Computed values

We ran r2SCAN on AgTiF6 (space group P-1) (remark: without LO-TO splitting) and found that its highest Γ-point phonon frequency is 629 cm^-1.

When Hf3Zn (space group P4/mmm) is calculated with PBEsol, the lowest ω_opt(Γ) (< 0 if imaginary) is 85.54 cm^-1, the phonon resistivity ρph perpendicular to c at T = 300 K is 30.74 uOhm cm, the c-axis ρe-ph at 300 K is 80.67 uOhm cm, the EPC constant λ is 0.621 and the electronic mean free path at T = 300 K is 2.900 nm.

When TiNbSiC (space group P63mc) is calculated with HSE06, the electronic density of states near the Fermi level (within about 0.2 eV) is 0.326 states/eV per atom.

When PtTi2 (space group I4/mmm) is calculated with PET-OMAD-S (machine-learned potential), the elastic stiffness constant C44 is 99.13 GPa, the ν_VRH is 0.299, the polycrystalline longitudinal elastic wave velocity vl is 4.923 km s⁻¹, the polycrystalline transverse sound velocity is 2.634 km s⁻¹ and the Debye characteristic temperature from elastic data is 352.0 K.

We ran r2SCAN on In (space group R-3m) and found that its atomic volume is 33 Å^3/atom. In experiments on In (I4/mmm), the volume is 26.02 Å³/atom (diffraction).

We ran LDA on TiPb2F8 (space group C2/m) and found that its atomic volume is 15 Å^3/atom.

We ran r2SCAN on BaAs2Sb (space group C2/m) and found that its density is 5.465 g cm⁻³, its average nearest-neighbor distance ⟨dNN⟩ is 2.705 angstrom, its lattice parameter a is 12.59 angstrom, its unit-cell parameter b is 8.259 angstrom, its unit-cell parameter c is 5.186 angstrom and its conventional-cell β is 112.8 degrees.

We ran MS-PBEl on GeTe3 (space group P4/mmm) (remark: doubtful: the k-mesh, or the interpolation on it, may be too coarse) and found that its electronic density of states near the Fermi level (within about 0.2 eV) is 0.375 states/eV per atom and its mean carrier speed at the Fermi energy is 11.89 10⁵ m/s.

When Ta6MoRh (space group Cmmm) is calculated with HISS, the calculated electronic band gap is 0.0 eV.

We ran DD-r²SCANH+SOC on MgCaPCl (space group R-3m) and found that its calculated electronic band gap is 3.6 eV.

We ran LDA on MoRh2Al (space group P4/mmm) and found that its calculated electronic band gap is 0.0 eV.

We ran r²SCAN+D3(BJ) on MgSnBr6 (space group R-3) (+3% biaxial strain in the (0001) plane) and found that its strain energy per atom is 6.348 meV/atom and its mean in-plane normal stress in the tension-positive convention is 1.100 GPa.

We ran MEAM (force field) on delta-Ni2Al3 (+1.5% shear strain between [0001] and [11-20]) and found that its lowest ω_opt(Γ) (< 0 if imaginary) is 201.6 cm^-1.

When Mo3WS6Te2 (space group P3m1) (+1.2% biaxial strain in the (0001) plane) is calculated with r²SCAN+rVV10, the atomic volume is 20 Å^3/atom.

We ran TM on Hf3C2 (space group P-3m1) and found that its atomic volume is 15 Å^3/atom.

We ran HSE06 on Au2NiGa (space group P4/mmm) (on the lattice of Ir2NiGa) (remark: without LO-TO splitting) and found that its highest Γ-point phonon frequency is 270 cm^-1.

When Mg2Cu3As (space group R-3m) is calculated with PBEsol, the elastic stiffness constant C33 is 166.8 GPa, the elastic stiffness constant C44 is 44.66 GPa, the ν_VRH is 0.280, the polycrystalline longitudinal elastic wave velocity vl is 5.255 km s⁻¹, the polycrystalline transverse sound velocity is 2.906 km s⁻¹ and the Debye characteristic temperature from elastic data is 393.9 K.

We ran rev-vdW-DF2 on PtSe2 (space group R-3m) (at 2 GPa) and found that its electronic density of states near the Fermi level (within about 0.2 eV) is 0.108 states/eV per atom.

We ran r²SCAN+rVV10 on SnCdAg2STe3 (space group Cm) (-1% uniaxial strain along [010]) and found that its calculated electronic band gap is 0.2 eV.

We ran LDA on Pb3La6O2 (space group I4/mmm) (on the lattice of La6Sn3O2) and found that its electronic density of states near the Fermi level (within about 0.4 eV) is 0.590 states/eV per atom.

We ran MACE-MPA-0 (machine-learned potential) on Mo3TiN4 (space group P-3m1) (remark: without LO-TO splitting) and found that its highest Γ-point phonon frequency is 589 cm^-1.

When B19 PtV (space group Pmma) is calculated with HSE06, the calculated electronic band gap is 0.0 eV.

When CuY2O2 (space group I4/mmm) is calculated with LDA (VWN), the electronic density of states near the Fermi level (within about 0.2 eV) is 0.236 states/eV per atom.

When PbNi5 (space group R32) (on the lattice of Pd5Pb) is calculated with AM05, the electronic density of states near the Fermi level (within about 0.2 eV) is 1.871 states/eV per atom, the spin polarisation of the electronic states near the Fermi level is -61.50 % and the highest spin magnetic moment among all atomic sites is 0.496 Bohr magnetons.